DFT results

crystal, space group, system, functional, remark, result, measured
SrGeCl4, P4/nmm, -, optB88-vdW, -, enthalpy of formation -1.85 eV/atom, -
ordered Ga0.5In0.5N, "C2/m, No. 12", -, WC, -, calculated energy gap 0.26 eV, "Ga0.5In0.5N (alloy, wurtzite, P63mc): band gap 1.75 eV (film, 295 K, optical absorption)"
InGa2As3, "P3m1, No. 156", -, PET-OMAD-S+D3(BJ) (machine-learned potential), -, enthalpy of formation -0.20 eV/atom, -
SrCaNi5Zn5, "Cmm2, No. 35", under uniaxial strain of -3% in the [100] direction, LDA, -, density of states within about 0.4 eV of the Fermi energy 0.516 states/eV per atom; strain energy 5.656 meV atom⁻¹; uniaxial tensile stress (negative in compression) -4.277 GPa, -
niobium pentoxide, "Pbam, No. 55", -, GGA-PBE, -, volume per atom 17.6 Å^3/atom, Nb2O5 (C2/c): volume 11.91 Å³/atom (diffraction)
zinc-blende gallium antimonide, "F-43m, No. 216", "biaxially strained by +4.5% in the (001) plane, cell otherwise fixed", vdW-DF2, without LO-TO splitting, maximum zone-center phonon frequency (no LO-TO splitting) 161 cm⁻¹, "GaSb (F-43m): highest zone-centre phonon 226 cm⁻¹ (by Raman scattering, on a bulk sample)"
Mn6PtNi5, P2/m, -, PET-OMat-S (machine-learned potential), -, Voigt–Reuss–Hill shear modulus 45.15 GPa; isotropic Young's modulus in the Voigt–Reuss–Hill (VRH) scheme 124.6 GPa, -
KLiTe2, P63/mmc, at 6 GPa, PW91, -, volume per atom 28.6 Å^3/atom, -